SrAl2NbO6 (P4/mmm) by DFT (PBE) → E_f -2.50 eV per atom
HfV4Si3 (I4/mcm) by DFT (PBEsol) → density of states N(E) averaged over approximately EF ± 0.4 eV 0.827 states/eV per atom
YPt2CdP (P4/nmm), on the lattice of YPt2InP by DFT-LDA → density of states N(E) averaged over approximately EF ± 0.2 eV 0.468 states/eV per atom
hexagonal zinc(II) selenide by DFT (PBEsol) → bulk modulus K 66 GPa [measured: ZnSe (F-43m): bulk modulus = 62.4 GPa]
LaCuZr2O6 (P4/mmm) by CHGNet 0.3.0 (machine-learned potential) → mean atomic volume 14.2 A^3/atom
K2LiSbI6 (Fm-3m) by DFT (PBEsol) → theoretical electronic band gap 1.63 eV
Hf5C5O2 (C2/m) by DFT (PBE) → mean atomic volume 12.2 A^3/atom
RbLaSn2O6 (I-42m) by DFT (PBE) → mean atomic volume 14.3 A^3/atom